| formula | space group | functional | QSGW direct band gap [eV] | expt. |
|---|---|---|---|---|
| AlHg2CuTe4 | Pmn21, No. 31 | QSGW | 1.27 | - |
| wolframite-type scandium orthoniobate | - | QSGW | 6.68 | band gap = 4.8 eV (monoclinic wolframite-type, powder, UV-vis diffuse reflectance) |
| Zn4MgS5 | P3m1, No. 156 | QSGW | 4.48 | - |
| OsSbTe | P21/c | QSGW | 1.53 | - |
| AgAsS | Pnma, No. 62 | QSGW | 1.08 | - |
| orthorhombic beryllium silicon nitride | Pna21, No. 33 | QSGW | 8.48 | - |
| SbAsS3 | Pnma, No. 62 | QSGW | 2.00 | - |
| CaAu2P4 | Fddd | QSGW | 1.23 | - |